r2SCAN predicts that Cu$_{13}$Nb$_6$O$_{36}$Ta$_6$ in C2/m, no. 12 (remark: the magnetic order is undecided) has a net spin moment of 0.02 μ_B/atom.
r2SCAN+U predicts that LuWO5 in C2/c (element: O) has a surface V_O formation energy of 4.15 eV.
r2SCAN predicts that MgMnN$_5$W$_3$ in Cm, no. 8 has a net spin moment of 0.00 μ_B/atom.
HSE06 gives CaO$_6$PbScTa in R3, no. 146 a theoretical band gap of 4.65 eV.
r2SCAN gives Ni$_7$Ta$_3$Te$_2$ in P$\bar{4}$m2, no. 115 a B$_0$ of 50 GPa.
r2SCAN predicts that the (10$\bar{1}$4) facet of Nb$_3$OsRe in R$\bar{3}$m, no. 166 has a vacuum work function of 3.68 eV.
r2SCAN gives Pd$_5$SiY in P4/mmm, no. 123 a net spin moment of 0.00 μ_B/atom.
r2SCAN predicts that the (0001) facet of BaMg$_4$N$_4$Sr in P$\bar{3}$m1, no. 164 has a surface energy of 0.68 J/m2.
r2SCAN gives C$_8$Sc$_3$Ta$_4$Ti in C2/m, no. 12 an atomic volume of 11.4 Å3/atom.
r2SCAN predicts that the (210) facet of AsCaO$_6$Ta in Pna2$_1$, no. 33 has a surface energy of 1.04 J/m2.
HSE06 gives AlBeCuMgS$_4$ in Pc, no. 7 a theoretical band gap of 4.04 eV.
r2SCAN gives Sc6Hf2CrC8 in P-31m a net spin moment of 0.00 μ_B/atom.
r2SCAN+rVV10 predicts that As$_2$GeO$_7$ in Pnn2, no. 34 has a shear modulus G of 49 GPa and an E-modulus of 123 GPa.
r2SCAN gives O$_8$Sn$_7$ in F$\bar{4}$3m, no. 216 a net spin moment of 0.00 μ_B/atom.
r2SCAN predicts that the (01$\bar{1}$1) facet of BaLi$_2$Sb$_2$Sr in P$\bar{3}$m1, no. 164 has an ionization energy of 2.75 eV.
HSE06 gives bismuth tantalate in C2/c, no. 15 a theoretical band gap of 4.11 eV. When BiTaO4 (P-1) is measured, the band gap is 2.77 eV (powder, UV-visible diffuse reflectance).